First-principles data

* A15 V3Ge in Pm-3n, -1% uniaxial strain along [001]: HSE06 mean atomic volume 13.1 Å^3/atom [lab value: unstrained V3Ge (Pm-3n): volume 13.69 Å³/atom (diffraction)]
* Mg8SeSTe6 in Pm, monoclinic: HSE06 lattice parameter a 7.233 angstrom, unit-cell parameter b 8.926 angstrom, c-axis length 7.723 angstrom, density ρ 3.567 g/cm³, mean nearest-neighbor separation 2.627 angstrom, β angle of the conventional unit cell 90.01 deg
* Au2AgCu in P4/mmm: r2SCAN-L calculated electronic band gap 0.00 eV
* cesium tetrachloropalladate(II) in P4/mmm, tetragonal: LAK mean atomic volume 37.4 Å^3/atom [lab value: volume 36.76 Å³/atom (diffraction)]